formula	space group	system	functional	remark	V/N [A^3/atom]	expt.
orthorhombic CrAu5	Pmmm	-	HSE	-	17.3	-
monoclinic TiGe	P2_1/m	-	r²SCAN	-	16.0	-
orthorhombic Zr2RhP	Amm2	-	r²SCAN	-	17.7	-
tetragonal BaCaTe2	P4/mmm	-	r2SCAN-L	-	38.3	-
monoclinic SnSi3Ge6	Cm	at 2 GPa	r²SCAN	-	22.4	-
monoclinic ZrWSn2Se6S2	C2/m	-	r²SCAN	-	25.8	-
CsCl-type RuSi	Pm-3m	-	r²SCAN	-	12.3	-
hexagonal ZrPtGa	P6_3/mmc	-	GGA-PBEsol	-	16.7	-
monoclinic Cs3RbCu2P2	Pm	-2.4% biaxial strain in the (100) plane	SevenNet-l3i5 (machine-learned potential)	doubtful: it relaxed to a cell whose proportions differ from the given one's by over 8%	32.0	-
hexagonal K2TiH6	P-62m	-	GGA-PBEsol	-	11.1	-
rhombohedral Sr2PdCu	R3m	-	r²SCAN	-	32.3	-
hexagonal InGeSb	P6_3mc	-	rSCAN	-	26.7	-
L12 SnPt3	-	-	r²SCAN	-	16.4	volume 16.00 Å³/atom (diffraction)
1T-tantalum diselenide	-	+0.8% uniaxial strain along [11-20]	rev-vdW-DF2	-	22.3	unstrained TaSe2 (P63/mmc): volume 21.75 Å³/atom (diffraction)
orthorhombic Nb (niobium)	Fddd	at 9 GPa	AM05	-	17.2	Nb (Im-3m) at ambient pressure: volume 18.56 Å³/atom (diffraction)
orthorhombic In2Ga3P3TeSe2	Pmm2	-	r²SCAN	-	25.3	-